DFT results

## MoSSe (P-6m2), -2.4% biaxial strain in the (0001) plane
PW91 results
calculated band gap: 0.81 eV
observed: MoSSe (Janus 1H monolayer, P3m1): optical gap 1.75 eV (monolayer, 77 K, photoluminescence)

## Mg2SiO4 (Fd-3m)
DFT-PBEsol results
calculated band gap: 4.93 eV
observed: Mg2SiO4 (forsterite, Pnma): band gap 7.8 eV

## BaFCl (P4/nmm)
HSE06@PBE results
calculated band gap: 6.81 eV

## tin oxide SnO2 (I-4)
HSE06@PBE results
calculated band gap: 3.88 eV
observed: SnO2 (phase not stated): band gap 3.5 eV (before swift heavy ion irradiation)

## TaMoS4, sheet, +1.5% biaxial strain in its plane
DFT-PBEsol results
calculated band gap: 0.00 eV

## K2PdC2 (P-3m1)
DFT-PBEsol results
calculated band gap: 1.36 eV
observed: optical gap 2.55 eV (at the absorption edge's inflection point, at an unstated temperature, by diffuse reflectance, on a powder)

## Li12Au4SO11 (Amm2), uniaxially strained by -0.75% along [010]
DFT (r2SCAN) results
calculated band gap: 1.87 eV

## LuB3O6 (C2)
hybrid DFT (HSE06) results
calculated band gap: 6.69 eV

## LaTaO4 (I-4m2), +1% uniaxial strain along [110]
HSE06@PBE results
calculated band gap: 4.16 eV

## MgAl2CGe (P3m1), +2.4% axial strain along [0001] at fixed cross-section
DFT (LDA) results
calculated band gap: 0.00 eV

## Tl2Ga2SeTe3 (Pmm2), at 4.5 GPa
DFT-PBEsol results
calculated band gap: 0.00 eV

## BaSrTi2O6 (Cm)
hybrid DFT (HSE06) results
calculated band gap: 3.47 eV
observed: BaSrTi2O6 (alloy, Pm-3m): band gap 3.46 eV (film, optical absorption edge)

## BiSb5Se9, sheet
PBE+D3 results
calculated band gap: 0.50 eV

## intermetallic Fe5Pd3Pt2 (R-3m)
DFT-PBEsol results
calculated band gap: 0.00 eV

## intermetallic Ag2In (P63/mmc)
optB86b-vdW results
calculated band gap: 0.00 eV

## TaVO5 (P21/m), +2.25% shear strain between [100] and [010]
DFT-PBEsol results
calculated band gap: 1.53 eV